Computed values

Formula; Space group; System; Theory; Remark; Result; expt.
Mg2Pd4Sn3; -; (001)-oriented film, about 9 Å thick ({0001} on the underlying hexagonal axes); DFT-HSE06; -; N(E) within ~0.2 eV of E_F 0.580 states/eV per atom; -
NiO; R-3m; Pb substituting for Ni, 1 in 14; PBEsol+SOC; -; "net spin magnetic moment per cell 1.99 μ_B; largest local spin magnetic moment μ_spin 1.290 μ_B; magnitude of the largest atomic orbital magnetic moment 0.126 μ_B"; -
SrPdInGa3; Cmcm; -; DFT-r2SCAN; -; formation enthalpy -0.50 eV per atom; -
NiBi2O6; Pnnm; neutral Ni vacancy, 36-atom cell; DFT-HSE06; -; N(E) within ~0.4 eV of E_F 0.174 states/eV per atom; -
barium aluminum sulfide (BaAl2S4); P4/nbm; Al(i) (q = 0), 28-atom cell; DFT-HSE06; doubtful: two programs disagree under PBEsol; largest local spin magnetic moment μ_spin 0.418 μ_B; -
CoNi6Sb; P4/mmm; -; rMS-RPBEl; -; "N(E) within ~0.4 eV of E_F 0.876 states/eV per atom; spin polarization near E_F -56.01 %; largest local spin magnetic moment μ_spin 1.984 μ_B"; -
Sc9In3N2; P-3m1; Zn substituting for In (site 2 of 2), 1 in 6; BEEF-vdW; -; N(E) within ~0.4 eV of E_F 0.806 states/eV per atom; -
Li2CuSn2 (001) surface; I41/amd; 9.6 Å film; DFT-PBEsol; -; theoretical E_g 0.00 eV; -
BaMnPF; P4/nmm; (100) surface, 3.9 Å film; DFT-r2SCAN; -; net spin moment 1.00 μ_B/atom; -
Nb2Ni2GeSi; P4mm; Mo(Nb) (next to 4 Ge, 4 Nb, 4 Ni and 1 Si), 1 in 8; r²SCAN+SOC; -; energy of substitution 0.82 eV; -
IrGaO4; I41md; -; DFT-r2SCAN; -; formation enthalpy -1.35 eV per atom; -
MnCo2Al4; R-3m; -; PBEsol+DMFT; -; "maximum PM-phase persistent d-shell moment 2.767 μ_B; highest instantaneous on-site magnetic moment of the d electrons 3.061 μ_B"; -
MgTi2C; R-3m; (11-20) surface, 7.7 Å film; r²SCAN+D3(BJ); -; electron work function 3.38 eV; -
SrRuIrGa2 (100) surface; I-4m2; 8.5 Å film; HSE03; doubtful: it includes the strain energy of another functional's geometry; γ_surf 1.49 J/m²; -
TiGa2F8; C2/m; (010) surface, 10.3 Å film; DFT-PBEsol; -; electron affinity 5.62 eV; -
TiRu5Al4 (110) surface; P4/mmm; 8.5 Å film; PET-OMAD-S (machine-learned potential); -; γ_surf 2.42 J/m²; -
In6P2As3Sb; P3m1; v(In) (q = 0) (site 2 of 6), 36-atom cell; BEEF-vdW; -; N(E) within ~0.4 eV of E_F 0.537 states/eV per atom; -
α-PbO2-type tin(IV) oxide; -; Ru(Sn), 1 in 8; HISS; -; "theoretical widest band gap in the vicinity of the Fermi level 3.245 eV; theoretical energy gap between occupied and unoccupied states 3.245 eV; net spin magnetic moment per cell 2 μ_B"; SnO2 (Pbcn): band gap = 3.74 eV (film, optical transmission)
BaHfV2O8; P-3m1; -; DFT-r2SCAN; -; "theoretical widest band gap in the vicinity of the Fermi level 3.542 eV; theoretical energy gap between occupied and unoccupied states 3.542 eV"; -
ScZnGaO4; Imma; -; DFT-HSE06; -; "theoretical widest band gap in the vicinity of the Fermi level 4.495 eV; theoretical energy gap between occupied and unoccupied states 4.495 eV"; -
Hf11ZrFe2Ni2; Amm2; -; DFT-PBEsol; -; "density ρ 13.05 g/cm3; mean NN distance 2.791 angstrom; unit-cell parameter a 6.305 angstrom; b-axis length 6.306 angstrom; c-axis length 14.61 angstrom; mean interatomic distance between hafnium and its 4 nearest neighbouring atoms 2.806 angstrom"; -
KLiZnTe2 (110) surface; C2/m; 8.3 Å film; N12-SX; -; ionization potential (IP) 4.85 eV; -
Pb3SnS4 (010) surface; P21/m; 6.2 Å film; DFT-r2SCAN; -; electron affinity 3.71 eV; -
CaInO2Cl; C2/m; v(In) (q = 0), 30-atom cell; r²SCAN+rVV10; -; "net spin magnetic moment per cell 3 μ_B; largest local spin magnetic moment μ_spin 0.830 μ_B"; -
HfTiNiSi2 (100) surface; I-4m2; 3.8 Å film; DFT-HSE06; -; theoretical direct gap E_g,dir 0.282 eV; -
GaAl3BAs5; R3m; Zn(Ga), 1 in 4; DFT-r2SCAN; doubtful: the moment doesn't fit the electron count, so bands are partly filled on this k-mesh; "net spin magnetic moment per cell 0.556 μ_B; largest local spin magnetic moment μ_spin 0.044 μ_B"; -
Ag2TeI4; I4/m; (100) surface, 12.0 Å film; N12-SX; -; electron affinity 4.65 eV; -
NaBaIrH6; F-43m; Ru(Ir), 1 in 4; DFT (LDA); -; theoretical widest band gap in the vicinity of the Fermi level 2.502 eV; -
MoIr4Cu3Al4 (100) surface; C2; 4.1 Å film; DFT-r2SCAN; -; γ_surf 2.38 J/m²; -
Au3CuIn (100) surface; Pmmn; 8.3 Å film; DFT-r2SCAN; -; γ_surf 0.89 J/m²; -
Mg2Ga2S2Se3; P-3m1; -; rVV10; -; V/N 22.9 Å³ per atom; -
Sc5SiS4; I4/m; Ga substituting for Si, 1 in 4; DFT-r2SCAN; -; N(E) within ~0.4 eV of E_F 0.402 states/eV per atom; -